According to QSGW, chalcopyrite MgSnAs₂ [I4̄2d] has a calculated band gap of 1.7 eV.
According to rev-vdW-DF2, GeSbSe [C2/m] has a calculated band gap of 0.0 eV.
At the hybrid DFT (HSE06) level, Sn₃GeO₈ [Immm] shows a calculated band gap of 2.8 eV.
According to hybrid DFT (HSE06), BaSrTa₂O₇ [Immm] has a calculated band gap of 3.8 eV.
According to hybrid DFT (HSE06), Cs₂CrO₄ [Pnma] has a calculated band gap of 4.7 eV.
According to DD-RSH-CAM with spin-orbit coupling, CdAl₄As₄S [P1] has a calculated band gap of 2.6 eV.
At the hybrid DFT (HSE06) level, IrSbTe [P2₁3] shows a calculated band gap of 1.3 eV.
According to an optimally tuned hybrid with spin-orbit coupling, stannite Cu₂CdSiTe₄ has a calculated band gap of 1.3 eV.
Experiment gives BaCu2SnS4 (P3121) a band gap of 1.96 eV (powder, 295 K, diffuse reflectance). At the hybrid DFT (HSE06) level, BaCu₂SnS₄ [P3₁21] shows a calculated band gap of 1.6 eV.
In experiments on MgSiN2 (Pna21), the band gap is 5.6 eV (wurtzite-type superstructure, orthorhombic, powder, X-ray absorption and emission spectroscopy). At the hybrid DFT (HSE06) level, orthorhombic MgSiN₂ shows a calculated band gap of 5.6 eV.
When Sn3N4 (Fd-3m) is measured, the band gap is 1.55 eV (γ, spinel). According to G0W0 with spin-orbit coupling, spinel Sn₃N₄ has a calculated band gap of 1.6 eV.
According to DD-RSH-CAM with spin-orbit coupling, BiAlTeO6 [P312] has a calculated band gap of 4.2 eV.
When MgNb2O6 (Pbcn) is measured, the optical gap is 4.2 eV (single crystal, 15 K, optical absorption edge). According to DFT (r2SCAN), MgNb₂O₆ [Pbcn] has a calculated band gap of 4.1 eV.
According to hybrid DFT (HSE06), Tb₂ZrSe₅ [Pnma] (remark: 4f levels left out) has a calculated band gap of 1.5 eV.
According to DFT (r2SCAN), Hf2NiAl3 [R-3m] has a calculated band gap of 0.0 eV.
According to r2SCAN0, LiDyO₂ [Pnma] (remark: 4f levels left out) has a calculated band gap of 7.5 eV.
At the hybrid DFT (HSE06) level, Er₂TeO₆ [P4₂/mnm] (remark: 4f levels left out) shows a calculated band gap of 4.7 eV.
According to DFT (r2SCAN), Ca₄TeSe₃ [R3m] has a calculated band gap of 2.9 eV.
At the hybrid DFT (HSE06) level, Ba₆ZrO₈ [I4/mmm] shows a calculated band gap of 3.5 eV.
At the evGW0 level, SrZn₂O₃ [Pmn2₁] shows a calculated band gap of 4.1 eV.
In experiments on GaAs0.5Sb0.5 (alloy, F-43m), the band gap is 0.81 eV. According to DD-RSH-CAM with spin-orbit coupling, Ga2SbAs [I-42d] has a calculated band gap of 1.1 eV.
According to HSEsol, MgZn₂Se₃ [Cmc2₁] has a calculated band gap of 2.8 eV.
According to r2SCAN+D4, GeSeS [P2₁/c] has a calculated band gap of 2.2 eV.
Experimentally, Cd2ZnSe3 (alloy, P63mc) has a band gap of 1.99 eV (295 K, photoluminescence). According to TASK, Cd₂ZnSe₃ [Imm2] has a calculated band gap of 2.2 eV.
Experiment gives ZrSeS (P-3m1) a band gap of 1.46 eV (single crystal, n-type, approximate). At the hybrid DFT (HSE06) level, ZrSeS [P2₁/m] shows a calculated band gap of 1.3 eV.
At the HSEsol level, ZnTaO₃ [P1̄] shows a calculated band gap of 2.6 eV.
At the hybrid DFT (HSE06) level, Mg2V2O7 [P-1] shows a calculated band gap of 4.3 eV.
According to hybrid DFT (HSE06), TlPbCuAs2S5 [P-1] has a calculated band gap of 2.0 eV.
At the DFT (PBEsol) level, Ba₃Lu₂O₆ [I4/mmm] shows a calculated band gap of 2.4 eV.
Measurements on CrVO4 (Cmcm) find a band gap of 2.62 eV (orthorhombic CrVO4-type (phase III), powder, 300 K, optical absorption). At the hybrid DFT (HSE06) level, CrVO₄-III shows a calculated band gap of 3.9 eV.
At the hybrid DFT (HSE06) level, RbHSeO₄ [P2₁2₁2₁] shows a calculated band gap of 6.0 eV.
At the hybrid DFT (HSE06) level, PbGe₂O₆ [P3̄1m] shows a calculated band gap of 1.6 eV.